First-principles data

Task: estimate the PET-MAD-S 1.6 (machine-learned potential) result for vanadium tungsten nitride (VW7N8) (No. 156) (ε_[0001] = +0.75%, uniaxial).
Answer: volume per atom 10.0 A^3/atom

Q: What does DFT (PBEsol) give for hafnium zirconium titanium nitride (HfZrTi2N4) (No. 47) (ε_biax = +1.2% in the (100) plane)?
A: The volume per atom is 10.8 A^3/atom.

Task: estimate the MACE-MPA-0 (machine-learned potential) result for GeSn3O8 (No. 160).
Answer: volume per atom 27.7 A^3/atom

Task: estimate the DFT (PBE) result for In8AsPSb6 (No. 44) (ε_[100] = -0.75%, uniaxial).
Answer: volume per atom 34.2 A^3/atom

Task: estimate the GFN1-xTB (tight binding) result for indium gallium nitride (InGa3N4) (No. 115) (ε_biax = -1.2% in the (001) plane).
Answer: volume per atom 13.7 A^3/atom

Task: estimate the vdW-DF result for chromium iron carbide (Cr2Fe2C) (No. 123) (remark: doubtful).
Answer: volume per atom 10.7 A^3/atom

Q: What does GFN1-xTB (tight binding) give for zinc-blende AlAs (F-43m) (+1% biaxial strain in the (111) plane)?
A: The volume per atom is 22.0 A^3/atom.
Measurements on unstrained AlAs (F-43m) find a volume of 22.67 Å³/atom (diffraction).

Q: What does PET-OMat-S (machine-learned potential) give for ZnAs (Pbca) (+2.4% uniaxial strain along [010])?
A: The volume per atom is 20.4 A^3/atom.
Experiment gives unstrained ZnAs (Pbca) a volume of 19.46 Å³/atom (100 K, diffraction).

Task: estimate the GFN1-xTB (tight binding) result for tungsten molybdenum sulfide (WMoS4) (No. 187) (ε_biax = -1.2% in the (0001) plane) (remark: doubtful: it relaxed to a cell whose proportions differ from the given one's by over 8%).
Answer: volume per atom 17.0 A^3/atom

Task: estimate the DFT (PBE) result for intermetallic NbVZn6 (No. 123) (ε_biax = +1.5% in the (001) plane).
Answer: volume per atom 14.8 A^3/atom

Task: estimate the r2SCAN meta-GGA result for Li3BiS3 (R3c) (at 20 GPa).
Answer: volume per atom 14.2 A^3/atom

Task: estimate the DFT (PBE) result for TiZrSrBaO6 (No. 216).
Answer: volume per atom 13.7 A^3/atom

Task: estimate the PET-OMat-S (machine-learned potential) result for zirconium tantalum carbide (ZrTa5C6) (No. 164).
Answer: volume per atom 11.5 A^3/atom

Task: estimate the GFN1-xTB (tight binding) result for Al2PAs (P213).
Answer: volume per atom 19.4 A^3/atom

Task: estimate the PET-OMat-S (machine-learned potential) result for titanium vanadium oxide (TiVO4) (No. 109).
Answer: volume per atom 10.5 A^3/atom

Task: estimate the revPBE+D3(BJ) result for lithium gallium selenide (LiGaSe2) (No. 115) (67% unlike-species pairs, Pm ordering).
Answer: volume per atom 22.1 A^3/atom
Experiment gives LiGaSe2 (Pna21) a volume of 22.98 Å³/atom (diffraction).

Task: estimate the DFT (PBE) result for SmCr4Fe2Ga6 (Immm).
Answer: volume per atom 14.8 A^3/atom

Q: What does DFT (PBEsol) give for ZnN4H8Br2 (C2/m) (-1% biaxial strain in the (001) plane)?
A: The volume per atom is 9.8 A^3/atom.

Task: estimate the DFT (PBEsol) result for NaLiNb2O6 (R3).
Answer: volume per atom 11.3 A^3/atom

Task: estimate the DFT-LDA result for L12 InLa3 (No. 221).
Answer: volume per atom 30.5 A^3/atom
Measurements on it find a volume of 32.88 Å³/atom (diffraction).

Task: estimate the PBE+D3(BJ) result for S (No. 154) (remark: doubtful).
Answer: volume per atom 23.3 A^3/atom
In experiments on S (Fddd), the volume is 25.78 Å³/atom (diffraction).

Q: What does r2SCAN+rVV10 give for Li2SbVO6 (R-3)?
A: The volume per atom is 9.7 A^3/atom.

Task: estimate the DFT (PBEsol) result for silver indium selenide (AgInSe2) (No. 156).
Answer: volume per atom 27.6 A^3/atom
Experiment gives AgInSe2 (I-42d) a volume of 27.00 Å³/atom (diffraction).

Q: What does PET-OMat-S (machine-learned potential) give for intermetallic TiNi15Al4 (No. 123) (ε_biax = +1.5% in the (110) plane)?
A: The volume per atom is 11.5 A^3/atom.